First-principles data

Compound  Space group  Case  Method  Remark  Result  expt.
BiSbSeTe2  -  two-dimensional structure  PBEsol  -  a 4.210 angstrom; average nearest-neighbor distance 2.996 angstrom; distance between the outermost atomic planes 7.116 angstrom; shortest bond length from Te to its first coordination sphere 2.973 angstrom; d_max from Te to its first coordination shell 3.020 angstrom  -
ordered AlP0.6As0.4  I-4m2  -2.25% biaxial strain in the (110) plane  rSCAN  -  strain energy Es 9.390 meV per atom; mean in-plane normal stress in the tension-positive convention -3.192 GPa  -
ordered GeS0.5Se0.5  R-3m  -  revPBE  -  mean atomic volume 22.6 A^3/atom  -
ordered AlAs0.75Sb0.25  R3m  +1.2% biaxial strain in the (10-10) plane  PBE  -  electron effective mass 0.33 m₀  -
As  Pm-3m  -  r²SCAN+D4  -  Voigt-Reuss-Hill Poisson ratio ν_VRH 0.276; longitudinal sound velocity vl (polycrystalline) 4.835 km/s; polycrystalline shear wave velocity 2.688 km/s; Debye temperature (elastic) 331.0 K  As (phase not stated): Debye temperature = 282 K (low-temperature value)
SV  Cmcm  -  PBEsol  -  DOS within ~0.4 eV of EF 0.728 states/eV per atom  -
chalcopyrite CuGaSe2  -  +2.4% biaxial strain in the (001) plane  r2SCAN  -  a 5.745 angstrom; cell length c 10.78 angstrom; mass density 5.435 g/cm3; average nearest-neighbor distance 2.435 angstrom; shortest bond length from Ga to its first coordination sphere 2.444 angstrom; d_max from Ga to its first coordination shell 2.444 angstrom  unstrained CuGaSe2 (chalcopyrite, I-42d): a = 5.612 Å, density = 5.56 g/cm³
TiNbO4  I-4m2  -  PBEsol  -  DOS within ~0.2 eV of EF 0.583 states/eV per atom; electron spin polarization in an energy window around EF 51.33 %; largest on-site spin moment 0.290 Bohr magnetons  -
S2Zr  Fm-3m  -  PBEsol  -  mean atomic volume 19.7 A^3/atom  -
ε-TiH2  I4/mmm  -1% biaxial strain in the (110) plane  PBEsol  -  mean atomic volume 6.9 A^3/atom  unstrained TiH2 (I4/mmm): volume = 7.25 Å³/atom (diffraction)
AlCo2Ta  P4/mmm  -  r2SCAN  -  mean atomic volume 13.1 A^3/atom  -
Ca3PSb  Pmm2  -  PBEsol  -  computed bandgap 0.26 eV  -
Nb3N2O3  Cmc21  -  WC  -  DOS within ~0.4 eV of EF 0.279 states/eV per atom  -
ordered TiSe0.5S0.5  Imm2  +1.5% biaxial strain in the (100) plane  PBEsol  doubtful  DOS within ~0.2 eV of EF 0.206 states/eV per atom  -
O6SiSnZn2  R3  +2.4% biaxial strain in the (0001) plane, other dimensions held  PW91  -  hole eff. mass (directional harmonic avg.) 2.992 m₀  -
ordered AlP0.5As0.5  R3m  at 4 GPa  PET-OMAD-S (machine-learned potential)  -  mean atomic volume 20.6 A^3/atom  -
BaO6ScV2  P-1  -  PBE+U  -  a 5.459 angstrom; b-axis lattice constant 5.725 angstrom; cell length c 7.884 angstrom  -
GeO4Zr  P-4m2  -  MACE-MPA-0 (machine-learned potential)  -  lowest optical phonon frequency at Γ (imaginary shown as negative) -69.02 cm⁻¹  -
roquesite (CuInS2)  -  -1% biaxial strain in the (001) plane  PBE  -  mean atomic volume 21.7 A^3/atom  unstrained CuInS2 (I-42d): volume = 21.04 Å³/atom (diffraction)
V2Cu5O6  P1  -  r2SCAN  -  net magnetic moment μ 0.23 μ_B/atom  -
Ga2AlSb3  P3m1  -  r2SCAN  -  mean atomic volume 29.1 A^3/atom  -
ordered Ge0.25Si0.75O2  C2/m  +2% biaxial strain in the (100) plane  r2SCAN  -  mean atomic volume 8.3 A^3/atom  -
Sr2CoWS6  Fm-3m  -  PBE  doubtful  DOS within ~0.2 eV of EF 0.464 states/eV per atom; electron spin polarization in an energy window around EF -8.18 %  -
BiScO3  R3c  at 5 GPa  PBEsol  -  Hill shear modulus 54.34 GPa; aggregate Young's modulus Y (VRH) 144.4 GPa; elastic stiffness coefficient c11 255.0 GPa; elastic stiffness coefficient c12 155.3 GPa; elastic stiffness coefficient c13 87.65 GPa  -
BiDyPt  F-43m  -  PBE  -  Debye temperature (elastic) 177.8 K  -
AlH4Li  P-43m  +1.5% biaxial strain in the (110) plane  PBEsol  -  total (electronic + ionic) dielectric constant 12.4  -
rock-salt CsF  Fm-3m  -  PBE+D3  -  mean atomic volume 28.6 A^3/atom  volume = 27.11 Å³/atom (diffraction)
CaCl4Mg  C2/m  -1% uniaxial strain along [010]  PET-OMAD-S+D3(BJ) (machine-learned potential)  without LO-TO splitting  ω_max(Γ) 323 cm⁻¹  -
F3LiMg  Pm-3m  -  PBE+D3(BJ)  -  mean atomic volume 11.6 A^3/atom  -
Ga2NNi2  P4/mmm  -  SevenNet-0 (machine-learned potential)  -  elastic stiffness coefficient c11 283.8 GPa; elastic stiffness coefficient c12 125.7 GPa; elastic stiffness coefficient c13 102.1 GPa; elastic stiffness coefficient c33 372.5 GPa; elastic stiffness coefficient c44 -2.59 GPa  -
MnBi  P63/mmc  at 1.5 GPa  revTPSS  -  mean atomic volume 21.7 A^3/atom  MnBi (P63/mmc) at ambient pressure: volume = 24.50 Å³/atom (diffraction)
Ca2O6PbRu  P4/mmm  -  MACE-MPA-0 (machine-learned potential)  -  mean atomic volume 13.8 A^3/atom  -